Q: What does DFT-PBE give for Si substituting for Ge in MgY2Ge2 (P4/mbm) (12.5% Si)?
A: The DOS within ~0.4 eV of EF is 0.331 states/eV per atom.

Task: estimate the MACE-MPA-0+D3(BJ) (machine-learned potential) result for hexagonal ordered W₀.₅Mo₀.₅S₂ (P6̄m2, no. 187).
Answer: stiffness matrix element C44 11.29 GPa and ν_VRH 0.258

Task: estimate the PW91 result for an alpha-quartz silica(0001) slab (P3₂21, no. 154) (slab thickness = 7.3 Å).
Answer: CBM depth below vacuum 4.85 eV
In experiments on SiO2 (amorphous), the electron affinity is 0.9 eV (298 K).

Task: estimate the DFT-PBEsol result for orthorhombic ordered In₀.₅Al₀.₅P₀.₅Sb₀.₅ (Pmm2, no. 25).
Answer: a 4.203 angstrom, b lattice parameter 4.270 angstrom and unit-cell edge length c 6.011 angstrom

Task: estimate the DFT (LDA) result for a monoclinic ordered Ge₀.₈Si₀.₂(100) slab (C2/m, no. 12) (5.7-Å-thick slab passivated with hydrogen) (remark: doubtful: the cell's symmetry or starting geometry may have kept it from a lower structure).
Answer: CBM depth below vacuum 3.50 eV

Q: What does DFT-PBEsol give for a 2D slab of monoclinic VSnSe₄ (C2/m, no. 12) (2 layers thick) (remark: doubtful)?
A: The spin polarisation near the Fermi level is 37.55 %.

Q: What does revTPSS give for rhombohedral CsMgBr₃ (cesium magnesium bromide) (R3̄m, no. 166) (remark: doubtful: it includes the strain energy of another functional's geometry)?
A: The formation energy is -1.80 eV per atom.

Q: What does DFT-r2SCAN give for an orthorhombic Si₂CGe(100) slab (Pmn2₁, no. 31) (slab thickness = 8.6 Å)?
A: The CBM depth below vacuum is 4.43 eV.

Q: What does PET-OMat-S (machine-learned potential) give for a neutral In-on-Al antisite (InAl) in rhombohedral ordered Al₀.₅In₀.₅N (R3̄m, no. 166) (28-atom cell, chemical potentials of the pure elements)?
A: The defect formation enthalpy ΔHf is 3.30 eV.

Task: estimate the DFT-PBEsol result for a rhombohedral NiFe(112̄0) slab (R3̄m, no. 166) (slab thickness = 7.4 Å).
Answer: mean nearest-neighbour (NN) spacing 2.391 angstrom, geometric slab thickness excluding atomic radii 6.109 angstrom and minimum distance between any two atoms 2.373 angstrom

Q: What does GFN1-xTB (tight binding) give for CaF2-type nickel disilicide?
A: The cell volume per atom is 15.0 Å^3/atom.
Measurements on NiSi2 (Fm-3m) find a volume of 13.17 Å³/atom (diffraction).

Task: estimate the DFT-PBEsol result for vacancy-ordered double perovskite Cs2WCl6 (Fm-3m).
Answer: cell volume per atom 28.8 Å^3/atom
When Cs2WCl6 (Fm-3m) is measured, the volume is 29.87 Å³/atom (293 K, diffraction).

Task: estimate the DFT-PBE result for the neutral B vacancy (VB) in cubic B₄SbP₃ (P4̄3m, no. 215) (supercell size: 32 atoms).
Answer: average nearest-neighbor outward relaxation at the defect site -0.066 angstrom and greatest distance moved by any host atom 0.531 angstrom

Q: What does r²SCAN+D3(BJ)-ATM give for a 2D slab of monoclinic Bi₃SbTe₆ (Cm, no. 8) (2 layers thick) (remark: doubtful)?
A: The E_vac − E_VBM is 4.97 eV.

Q: What does PBE+D3(BJ) give for a 2D slab of monoclinic ordered Sn₀.₅Ge₀.₅S₀.₅Se₁.₅ (Cm, no. 8) (1 ML) (remark: doubtful)?
A: The E_vac − E_VBM is 5.93 eV.

Task: estimate the PET-OMat-S (machine-learned potential) result for a (112̄0) slab of rhombohedral MgGeN₂ (magnesium germanium nitride) (R3m, no. 160) (slab thickness = 8.0 Å).
Answer: surface energy per unit area 1.16 J/m²

Task: estimate the DFT-r2SCAN result for C-site N (NC) (site 2 of 2) in 4H-silicon carbide (P6₃mc, no. 186) (site fraction 1/16).
Answer: a 3.072 angstrom, unit-cell edge length c 10.05 angstrom, average distance from the dopant site to its 4 nearest neighbors 1.919 angstrom and per-atom volume change ΔV/V0 -0.520 %

Task: estimate the DFT-r2SCAN result for an orthorhombic ordered Cd₀.₅Zn₀.₅Te(100) slab (Pmn2₁, no. 31) (slab thickness = 6.8 Å).
Answer: surface energy per unit area 0.25 J/m²

Q: What does DFT-r2SCAN give for an orthorhombic ordered W₀.₅Mo₀.₅Ge₀.₅Si₁.₅(010) slab (Amm2, no. 38) (slab thickness = 6.8 Å)?
A: The workfunction is 4.28 eV.

Task: estimate the optB88-vdW result for orthorhombic Cd₃CoSe₄ (Amm2, no. 38) (remark: doubtful: the gap is so narrow that the bands may be inverted).
Answer: reciprocal of the direction-averaged inverse hole effective mass 1.147 m0

Task: estimate the rev-vdW-DF2 result for the neutral Nb vacancy (VNb) in hexagonal ordered Ta₀.₅Nb₀.₅N (P6̄m2, no. 187) (supercell size: 36 atoms).
Answer: DOS within ~0.4 eV of EF 0.216 states/eV per atom

Task: estimate the DFT-PBE result for a δ1-molybdenum mononitride(112̄0) slab (slab thickness = 5.7 Å).
Answer: DOS within ~0.2 eV of EF 0.475 states/eV per atom

Q: What does DFT-PBE give for Nb substituting for Sn in SrSnN2 (P4/nmm) (1 in 8)?
A: The ΔE_sub is -2.99 eV.

Task: estimate the PBE+D4 result for a 2D slab of hexagonal ordered In₀.₅Ga₀.₅Te (P6₃mc, no. 186) (2 layers thick).
Answer: reciprocal of the direction-averaged inverse hole effective mass 1.263 m0